Formula, Space group, Case, Functional, Remark, Result, experiment
Zr8CuAgGa2, P422, -, LDA, -, density of states within about 0.4 eV of the Fermi level 1.145 states/eV per atom, -
Cd8S6SeTe, R3m, -1% uniaxial strain along [0001], r2SCAN50, -, "calculated smallest direct gap 2.866 eV; energy relative to the unstrained cell 0.590 meV/atom; uniaxial stress, positive in tension -0.719 GPa", -
Sc2AgCu, Cmcm, -, PBEsol, -, elastic Debye temperature 293.9 K, -
KHBr2, R-3m, under uniaxial strain of -1.2% in the [1-100] direction, HSE06+BSE, -, binding energy of the lowest direct exciton 1.261 eV; energy of the lowest bright exciton 4.368 eV; refractive index at 589 nm with excitons 1.796, -
TaTiMn, Imma, -, PBEsol, doubtful: it relaxed to a cell whose proportions differ from the given one's by over 8%, elastic Debye temperature 377.9 K, -
Zn2SiO4-II, -, under 3 GPa, r2SCAN, -, static dielectric constant 9.3, "Zn2SiO4 (willemite, R-3) at ambient pressure: static permittivity 6.6 (ceramic, microwave frequency)"
TaS2, R-3m, [11-20]–[1-100] shear strain: +4.5%, HSE06+D3(BJ), -, mean Fermi velocity 6.737 10⁵ m/s; energy relative to the unstrained cell 9.584 meV/atom; shear stress 3.442 GPa, -
Nb3VP4, P3m1, -, LDA, -, density of states within about 0.2 eV of the Fermi level 0.611 states/eV per atom, -
RbKTl2Au4Te4, C2/m, -, r2SCAN, -, formation energy -0.50 eV per atom, -
Cs4RbAgO2Te, P4/mmm, -, MACE-MPA-0 (machine-learned potential), -, elastic Debye temperature 135.7 K, -
TiCuAl4, P4/mmm, -, r2SCAN, -, resistivity at 300 K 19.7 μΩ cm, -
In3TiRh4, P4/mmm, -, PET-OMAD-S (machine-learned potential), -, elastic constant C44 81.65 GPa; Poisson's ratio (Hill average) 0.332; longitudinal speed of sound in a polycrystal 4.948 km/s; transverse speed of sound in a polycrystal 2.480 km/s; elastic Debye temperature 330.4 K, -
Nb6WZn, I4/mmm, -, PET-OMat-S (machine-learned potential), -, bulk modulus 169 GPa, -
ZrCu2Ge, P63/mmc, -, MS0, -, density of states within about 0.2 eV of the Fermi level 0.160 states/eV per atom, -
HgCN2, P21/c, under uniaxial strain of +2.4% in the [001] direction, rVV10, -, volume 16.0 Å³ per atom, unstrained HgCN2 (P21/c): volume 15.25 Å³/atom (diffraction)
RbBrF2, P63/mmc, "+2% biaxial strain in the (0001) plane, other dimensions held", AM05, without LO-TO splitting, highest zone-center phonon frequency 503 cm⁻¹, -